Calculated properties

rigid-ion Morse (force field) run on TiMg₂O₄ in Imma finished: V/N = 11 Å^3/atom
SevenNet-0 (machine-learned potential) run on Al₅N₂P₂Sb in R3m finished: V/N = 17 Å^3/atom
PBEsol run on Ta₂Na₂Se₃S in P3m1 finished: crystallographic density Dx = 7.314 g/cc, average nearest-neighbor distance ⟨dNN⟩ = 2.637 Å, length of lattice vector a = 3.462 Å, length of lattice vector c = 14.80 Å, average Na-site bond length (6 nearest neighbors) = 2.887 Å
r²SCAN run on NbTaSc₂O₈ in Pnc2 finished: calculated electronic band gap = 3.4 eV
r²SCAN run on Bi₂O₂Se in I4/mmm, applied [001]–[100] shear of +1.5% finished: calculated electronic band gap = 0.8 eV
PBEsol run on cubic SrVO3 in Pm-3m, +1.5% uniaxial strain along [110] finished: V/N = 11 Å^3/atom [observed: unstrained SrVO3 (Pm-3m): volume = 11.35 Å³/atom (diffraction)]
rVV10 run on C₆H₁₁NO₅ in P1, +1% strain applied along the [010] axis finished: calculated Eg (direct) = 4.787 eV
HSE06 run on Sn₂HfS₃Se₃ in R3 (remark: doubtful: it includes the strain energy of another functional's geometry) finished: formation energy = -0.7 eV atom⁻¹